{"formula": "delafossite RhPdO2", "experiment": "band gap = 0 eV (metallic, no gap)", "xc": "HISS", "calculated E_g [eV]": 0.00}
{"formula": "ordered BaSe0.4S0.4Te0.2", "sg": "#8", "xc": "TASK", "calculated E_g [eV]": 3.28}
{"formula": "VMo6", "sg": "#166", "case": "(10-11) slab, 3.7 Å film", "xc": "HSE", "calculated E_g [eV]": 0.00}
{"formula": "In3Ga4P2As5", "sg": "#8", "xc": "r²SCAN", "calculated E_g [eV]": 0.72}
{"formula": "Ti4MnIr", "case": "(110) film, about 8 Å thick", "xc": "r²SCAN", "remark": "doubtful", "calculated E_g [eV]": 0.00}
{"formula": "Fr2TlAlF6", "sg": "#225", "case": "(110) slab, 9.6 Å film", "xc": "HISS", "calculated E_g [eV]": 5.81}
{"formula": "In2AsSb", "sg": "C2/m", "experiment": "InAs0.50Sb0.50 (alloy, zinc blende, F-43m): band gap = 0.11 eV (film, 5 K, magneto-infrared transmission)", "xc": "HSEsol", "calculated E_g [eV]": 0.00}
{"formula": "Zr3PtN", "sg": "#63", "xc": "r²SCAN", "calculated E_g [eV]": 0.00}
{"formula": "Zr2Pd2InSb", "sg": "#122", "xc": "LAK", "calculated E_g [eV]": 0.68}
{"formula": "Ni4Zn", "sg": "#87", "case": "(110) slab, 11.7 Å film", "xc": "PBEsol+DMFT", "calculated E_g [eV]": 0.00}
{"formula": "Ta2MoMn", "sg": "#123", "case": "(110) slab, 11.0 Å film", "xc": "HSEsol", "calculated E_g [eV]": 0.00}
{"formula": "Ca2PtAs2", "case": "(001) film, about 10 Å thick (on the ordered crystal's own axes), with P for the outermost As", "xc": "GGA-PBEsol", "calculated E_g [eV]": 0.00}
{"formula": "Hf3SnTe4", "sg": "#107", "xc": "rVV10", "remark": "doubtful: the gap is so narrow that the bands may be crossed or inverted", "calculated E_g [eV]": 0.04}
{"formula": "Sr2PtZn", "sg": "P21/m", "case": "(100) surface, 11.5 Å film", "xc": "r²SCAN", "calculated E_g [eV]": 0.00}
{"formula": "Zn3Se2S", "sg": "#119", "xc": "DD-r2SCANH", "calculated E_g [eV]": 3.01}
{"formula": "TiAuZnGa", "sg": "#2", "xc": "HSE", "calculated E_g [eV]": 0.00}
{"formula": "YRh2Sn", "sg": "#139", "case": "(100) slab, 6.7 Å film", "xc": "GGA-PBEsol", "calculated E_g [eV]": 0.00}
{"formula": "ordered In0.2Al0.8As0.8Sb0.2", "sg": "#160", "xc": "HSE", "calculated E_g [eV]": 1.30}
{"formula": "ordered InP0.75As0.25", "case": "(11-20) film, about 10 Å thick ({110} on the underlying cubic axes), with Sb for the outermost As", "xc": "HSE", "calculated E_g [eV]": 1.53}
{"formula": "LaPt2Zn2", "sg": "I4/mmm", "xc": "HSE", "calculated E_g [eV]": 0.00}
{"formula": "Zr3RhGa5", "sg": "#189", "xc": "HSE", "calculated E_g [eV]": 0.00}
{"formula": "ordered PbCd0.5Hg0.5Sn2Se4", "sg": "#10", "xc": "TASK", "calculated E_g [eV]": 0.00}
{"formula": "PtPdTe3S", "sg": "#156", "case": "sheet, 1 layer", "xc": "rVV10", "calculated E_g [eV]": 0.00}
{"formula": "Ga3B2P3Sb2", "sg": "#160", "case": "(11-20) slab, 7.5 Å film", "xc": "GGA-PBEsol", "calculated E_g [eV]": 0.58}
{"formula": "In2GeS", "sg": "#122", "case": "(110) slab, 6.3 Å film", "xc": "sX-LDA", "calculated E_g [eV]": 0.64}
{"formula": "CaBi2O4", "sg": "#43", "case": "(110) slab, 8.2 Å film", "xc": "HSE", "calculated E_g [eV]": 2.66}
{"formula": "YScTa2Ir4Sb3P", "sg": "Pm", "xc": "HSE", "calculated E_g [eV]": 1.41}
{"formula": "Hf2ZrNi", "sg": "#123", "case": "(110) slab, 11.2 Å film", "xc": "r2SCAN+rVV10", "calculated E_g [eV]": 0.00}
{"formula": "NbMo2Al8", "sg": "C2/m", "xc": "MVS", "calculated E_g [eV]": 0.00}
{"formula": "La4Pd2Ag5", "sg": "P2/m", "case": "(100) surface, 22.1 Å film", "xc": "HSE", "calculated E_g [eV]": 0.00}
{"formula": "Na3Bi", "sg": "P-3c1", "experiment": "Na3Bi (6-layer polytype, P63/mmc): band gap = 0.07 eV (film, 3 layers, 4.5 K, scanning tunnelling spectroscopy)", "xc": "HSE12s+SOC", "remark": "doubtful: the gap is so narrow that the bands may be crossed or inverted", "calculated E_g [eV]": 0.12}
{"formula": "ordered Cd0.8Zn0.2S", "case": "(010) film, about 10 Å thick ({110} on the underlying cubic axes)", "xc": "HSE", "calculated E_g [eV]": 2.72}